| Compound | Space group | System | Method | Cell volume per atom [Å3/atom] | observed |
|---|---|---|---|---|---|
| 1T-NbTe2 | P-3m1 | +1.5% biaxial strain in the (0001) plane | vdW-DF-C09 | 26.8 | unstrained NbTe2 (C2/m): volume = 26.20 Å³/atom (diffraction) |